{"compound": "Bi2SeTe2", "system": "freestanding sheet, two layers, turned 180°, Te over Te", "method": "LDA", "theoretical energy gap [eV]": 0.56}
{"compound": "InGaTe2", "system": "freestanding sheet, two layers, parallel, Te over Te", "method": "PBEsol+D4", "theoretical energy gap [eV]": 1.09}
{"compound": "TiSiN2O", "space_group": "Cc", "method": "r2SCAN0", "theoretical energy gap [eV]": 4.65}
{"compound": "BeFeCoSi", "space_group": "F-43m", "method": "RPBE", "theoretical energy gap [eV]": 0.00}
{"compound": "InSe", "system": "freestanding sheet, two layers, turned 180°, Se over In", "method": "HSE06", "theoretical energy gap [eV]": 1.82}
{"compound": "CuTaO3", "space_group": "R-3c", "method": "HSE06", "theoretical energy gap [eV]": 2.01, "measured": "band gap = 2.23 eV (powder, diffuse reflectance)"}
{"compound": "Mn2RhCo", "space_group": "Fm-3m", "method": "LDA", "theoretical energy gap [eV]": 0.00}
{"compound": "InAlSb2", "space_group": "P3m1", "method": "SCAN", "theoretical energy gap [eV]": 0.54}
{"compound": "B2PSb", "space_group": "R3m", "method": "HSE06", "theoretical energy gap [eV]": 0.95}
{"compound": "WReSe4", "space_group": "P-6m2", "method": "PBE+D3(BJ)", "theoretical energy gap [eV]": 0.00}
{"compound": "Ni2SeS", "space_group": "R3m", "system": "2 + 2 superlattice", "method": "r2SCAN", "theoretical energy gap [eV]": 0.00}
{"compound": "In3AsSb2", "space_group": "P3m1", "method": "r2SCAN", "theoretical energy gap [eV]": 0.00}
{"compound": "GeBi2Te4", "system": "freestanding sheet, two layers, turned 180°, Te over Bi", "method": "rev-vdW-DF2", "theoretical energy gap [eV]": 0.00}
{"compound": "InGa2AlO6", "space_group": "R3", "method": "PBEsol", "theoretical energy gap [eV]": 2.87}
{"compound": "2H-GaP", "method": "PBEsol", "theoretical energy gap [eV]": 1.16, "measured": "GaP (P63mc): band gap = 2.19 eV (nanostructure, film, 10 K, photoluminescence excitation)"}
{"compound": "TiSe2", "system": "freestanding sheet, two layers, turned 180°, Se over Ti", "method": "MS2", "theoretical energy gap [eV]": 0.00}
{"compound": "HgZnSeTe", "space_group": "R3m", "method": "HSE06", "theoretical energy gap [eV]": 0.64}
{"compound": "Mg6SSe5", "space_group": "Cm", "method": "HSE06@PBE", "theoretical energy gap [eV]": 3.67}
{"compound": "CaAlIn", "space_group": "P-4m2", "system": "2 + 2 superlattice", "method": "r2SCAN", "theoretical energy gap [eV]": 0.00}
{"compound": "InSbSe2Te", "system": "freestanding sheet, two layers, turned 180°, Te over Se", "method": "PBE+D3(BJ)", "remark": "doubtful: the gap is so narrow that the bands may be crossed or inverted", "theoretical energy gap [eV]": 0.05}
{"compound": "ZnAl2S4", "system": "freestanding sheet, two layers, parallel, S over a deeper S", "method": "LDA", "theoretical energy gap [eV]": 0.00}
{"compound": "LiBiSn2O6", "space_group": "R3", "method": "r2SCAN", "theoretical energy gap [eV]": 2.59}
{"compound": "Sn2Ge2SSe2Te", "space_group": "Pm", "system": "4 + 4 superlattice", "method": "GLLB-SC", "theoretical energy gap [eV]": 0.53}
{"compound": "ZrS2", "system": "freestanding sheet", "method": "HSE06", "theoretical energy gap [eV]": 1.91}
{"compound": "2H-CuGaO2", "method": "r2SCAN+D3(BJ)", "theoretical energy gap [eV]": 1.02, "measured": "CuGaO2 (phase not stated): optical gap = 3.6 eV (direct absorption edge, at F and L points)"}
{"compound": "Zn4SeSTe2", "space_group": "P3m1", "system": "1 + 1 superlattice", "method": "HSE03", "theoretical energy gap [eV]": 1.11}
{"compound": "W6ReMo", "space_group": "Pmmm", "system": "2 + 2 superlattice", "method": "optB86b-vdW", "theoretical energy gap [eV]": 0.00}
{"compound": "GaSe", "system": "freestanding sheet, two layers, parallel, Se over Se", "method": "rev-vdW-DF2", "theoretical energy gap [eV]": 1.50}
{"compound": "BiSbTe3", "system": "freestanding sheet", "method": "PBE+D3(BJ)", "theoretical energy gap [eV]": 0.84}
{"compound": "NbCoPtAl", "space_group": "Pmmm", "method": "SCAN", "theoretical energy gap [eV]": 0.00}
{"compound": "BaFCl", "space_group": "P4/nmm", "method": "GW (G0W0@PBEsol)", "theoretical energy gap [eV]": 7.90}
{"compound": "SiTe2", "system": "freestanding sheet, two layers, turned 180°, Te over Si", "method": "LDA", "theoretical energy gap [eV]": 0.00}